Simulation summary

MACE-MPA-0 (machine-learned potential) run on tetragonal Ti₃Ni₂Al (#123) finished: mean atomic volume = 14.6 Å^3/atom
DFT-r2SCAN run on YLuF6 (Fm-3m) finished: mean atomic volume = 20.1 Å^3/atom
r²SCAN+rVV10 run on rhombohedral LiAgPbMnCl₆ (#146) finished: mean atomic volume = 24.4 Å^3/atom
DFT-PBEsol run on tetragonal ScAlAs₂S₈ (#81) finished: mean atomic volume = 24.4 Å^3/atom
DFT-PBEsol run on tetragonal MoWFe₄Pt₆ (#139) finished: mean atomic volume = 14.0 Å^3/atom
DFT-r2SCAN run on monoclinic CdAl₄AsP₃S (#6) finished: mean atomic volume = 21.7 Å^3/atom
DFT-r2SCAN run on CoCu4Al5 (C2/m) finished: mean atomic volume = 13.4 Å^3/atom
DFT-r2SCAN run on tetragonal Ca₂Ag₂SeTeF₂ (#99) finished: mean atomic volume = 19.6 Å^3/atom
DFT-PBEsol run on BaZrO3 (R-3c) finished: mean atomic volume = 14.6 Å^3/atom [measured: BaZrO3 (Pm-3m): volume = 14.73 Å³/atom (diffraction)]
PET-OMat-S (machine-learned potential) run on Sr2Ag (C2/m) finished: mean atomic volume = 40.1 Å^3/atom
DFT-PBEsol run on orthorhombic Na₂AgI₂Cl (#71) finished: mean atomic volume = 27.9 Å^3/atom
Stillinger-Weber (force field) run on orthorhombic CdHg₂SeTe₂ (#36) finished: mean atomic volume = 31.7 Å^3/atom
MACE-MPA-0 (machine-learned potential) run on orthorhombic Mg₅In₆Ga (#71) finished: mean atomic volume = 23.4 Å^3/atom
DFT-r2SCAN run on monoclinic KNaCdSnS₄ (#5) finished: mean atomic volume = 26.7 Å^3/atom
DFT-PBEsol run on tetragonal VW₂Ge₃Si₃ (#107) finished: mean atomic volume = 13.9 Å^3/atom
MACE-MPA-0 (machine-learned potential) run on rhombohedral Ti₂TaMo₂ (#166) finished: mean atomic volume = 16.4 Å^3/atom